Crystal & Space group & Case & Theory & Remark & Result & measured \\
\hline
ordered W$_{0.5}$Mo$_{0.5}$S$_2$ & - & 2D slab & PBEsol & - & VBM depth below vacuum 5.85 eV & - \\
ScGaO$_3$ & C2/m, No. 12 & - & PBE & - & Debye temperature from elastic wave velocities 552.1 K & - \\
Cu$_2$NiSn & Cmcm, No. 63 & (001) surface, t$_{film}$ = 8.7 Å & r²SCAN & doubtful: it includes the strain energy of another functional's geometry & surface energy 1.20 J m-2 & - \\
ZnSnO$_3$ & C2/m, No. 12 & (100) surface, t$_{film}$ = 19.0 Å & PBE+D3(BJ) & - & VBM depth below vacuum 6.10 eV & - \\
ZnCd$_2$Se$_2$Te & P3m1, No. 156 & - & HSE06@PBE & - & calculated minimum vertical band gap 1.311 eV & - \\
AlInO$_3$ & P6$_3$/mmc, No. 194 & (10$\bar{1}$0) surface, t$_{film}$ = 5.7 Å & HSE06@PBE & - & calculated minimum vertical band gap 3.157 eV & - \\
ordered W$_{0.75}$Mo$_{0.25}$S$_{0.5}$Se$_{1.5}$ & Pm, No. 6 & neutral W monovacancy (VW) (site 1 of 3), 24-atom cell, μ$_i$ = μ$_i$(pure element) & LDA & doubtful: it includes the strain energy of another functional's geometry & formation energy E$_f$ 5.10 eV & - \\
ordered Sb$_2$Se$_{1.5}$Te$_{1.5}$ & - & Bi atom occupying a Te lattice site (BiTe) (site 2 of 3) in a sheet, 16.7% Bi-doped & HSE06 & doubtful & net spin magnetisation per cell 0.003 μ_B; maximum spin magnetic moment on a single atom 0.074 μ_B & - \\
α-Fe & - & - & PBE & - & electronic density of states near the Fermi level (within about 0.2 eV) 0.909 states/eV per atom; average v$_F$ 4.096 10⁵ m/s; spin polarisation in the vicinity of the Fermi level 47.96 %; maximum spin magnetic moment on a single atom 2.199 μ_B & ordered moment 2.22 μB (bcc, for Fe, polarised neutron diffraction) \\
Nb$_2$CN & R$\bar{3}$m, No. 166 & (11$\bar{2}$0) surface, t$_{film}$ = 9.4 Å & PBEsol & - & electron work function 3.81 eV & - \\
InGaPAs & R3m & neutral In vacancy, 28-atom cell & PBEsol & - & average outward displacement of the defect's nearest neighbors -0.455 Å; maximum atomic displacement in the host lattice 0.573 Å & - \\
ordered Ge$_{0.125}$Si$_{0.875}$ & P$\bar{4}$3m, No. 215 & neutral Ge self-interstitial (Ge$_\text{i}$), germanium-rich, 32 atoms/cell & r²SCAN & doubtful: it includes the strain energy of another functional's geometry & formation energy E$_f$ 4.39 eV & - \\
Li$_2$CuSb & F$\bar{4}$3m, No. 216 & neutral O in an interstitial position (O$_\text{i}$), supercell of 32 atoms & PBEsol & - & calculated gap between the highest occupied and lowest unoccupied levels 0.182 eV & - \\
ordered Ga$_{0.5}$Al$_{0.5}$P & P$\bar{4}$m2, No. 115 & neutral H in an interstitial position (H$_\text{i}$), supercell of 32 atoms & PBE+D3(BJ) & doubtful: the moment doesn't fit the electron count, so bands are partly filled on this k-mesh & net spin magnetisation per cell 0.842 μ_B; maximum spin magnetic moment on a single atom 0.098 μ_B & - \\
TaSe2 & C2/m & sheet, 2 layers & r²SCAN & - & electronic density of states near the Fermi level (within about 0.2 eV) 0.449 states/eV per atom & - \\
ordered Cd$_{0.5}$Zn$_{0.5}$O & R3m, No. 160 & neutral O monovacancy (VO) (next to 1 Cd and 3 Zn), 28-atom cell, μ$_i$ = μ$_i$(pure element) & PBE & doubtful: it includes the strain energy of another functional's geometry & formation energy E$_f$ 3.15 eV & - \\
Ti2MnOs & Fm-3m & Co substituting for Mn, 1 in 8 & PBE & doubtful & net spin magnetisation per cell 2.865 μ_B & - \\
ordered TiNiGe$_{0.5}$Si$_{0.5}$ & Pmn2$_1$, No. 31 & - & PBEsol & - & a-axis length 3.665 Å; lattice parameter b 6.147 Å; c-axis lattice parameter 7.011 Å; volumetric mass density 6.599 g/cm3; mean NN distance 2.395 Å; average distance from Ge to its 9 nearest neighbors 2.503 Å & - \\
luzonite-type In$_{0.25}$Ga$_{0.75}$N & - & - & TASK & - & calculated bandgap energy 1.78 eV & In0.25Ga0.75N (alloy, wurtzite, P63mc): band gap 2.71 eV (film, spectroscopic ellipsometry) \\
GaAl2As3 & I-4m2 & (100) surface, 4.0 Å film & HSE06 & - & EA 3.48 eV & - \\
LiFeP & P4/nmm, No. 129 & (100) surface, t$_{film}$ = 3.7 Å & PBEsol & doubtful & mean NN distance 2.275 Å; film thickness (nucleus to nucleus) 1.953 Å; minimum atomic pair distance r$_{min}$ 2.136 Å & - \\
InBNP & R3m, No. 160 & (11$\bar{2}$0) surface, t$_{film}$ = 5.1 Å & PBEsol & - & electron work function 4.87 eV & - \\
CdPb$_3$O$_4$ & P4mm, No. 99 & 2D slab, 2 layers thick & r²SCAN+rVV10 & - & m$_e$* 0.46 m_0 & - \\
InGa$_2$As$_3$ & Imm2, No. 44 & (010) surface, t$_{film}$ = 12.2 Å & LDA & - & mean NN distance 2.453 Å; film thickness (nucleus to nucleus) 10.86 Å; minimum atomic pair distance r$_{min}$ 2.415 Å & - \\